First-principles data

Within DFT-LDA, trigonal Zn4STe3 in P3m1 is found to have a V/N of 25.1 Å³/atom.

Within DFT (PBEsol), Ba4S3O in C2/m is found to have a V/N of 28.1 Å³/atom.

Within PET-OMAD-S (machine-learned potential), monoclinic Hg4SSe2Te in C2/m is found to have a V/N of 23.3 Å³/atom.

Within SevenNet-0+D3(BJ) (machine-learned potential), orthorhombic Ag2SnS2Te in Cmc2_1 is found to have a V/N of 26.9 Å³/atom.

Within DFT (PBEsol), tetragonal KCuCl2 in I-42d (+0.75% biaxial strain parallel to (001)) is found to have a V/N of 23.4 Å³/atom.

monoclinic SiGeO4 in Cm was studied in MACE-MPA-0+D3(BJ) (machine-learned potential), where its V/N equals 16.4 Å³/atom.

Within r2SCAN meta-GGA, VPtGe in P21/m (+1.5% biaxial strain in the (100) plane) is found to have a V/N of 14.7 Å³/atom.

HfZr2Co3Zn3In3 in Imm2 (+1% biaxial strain in the (001) plane) was studied in r²SCAN+SOC, where its V/N equals 16.1 Å³/atom.

Within DFT-LDA, tetragonal Ba2SeH2 in I4/mmm is found to have a V/N of 22.6 Å³/atom.

Within r2SCAN meta-GGA, Ba2RuH6 in Fm-3m is found to have a V/N of 14.4 Å³/atom.

tetragonal SnSi2 in I-4m2 (+2% biaxial strain parallel to (001)) was studied in GFN1-xTB (tight binding), where its V/N equals 25.6 Å³/atom.

In experiments on unstrained MgSiP2 (I-42d), the volume is 20.65 Å³/atom (diffraction). chalcopyrite magnesium silicon diphosphide (-2% uniaxial deformation along [110]) was studied in AM05, where its V/N equals 21.0 Å³/atom.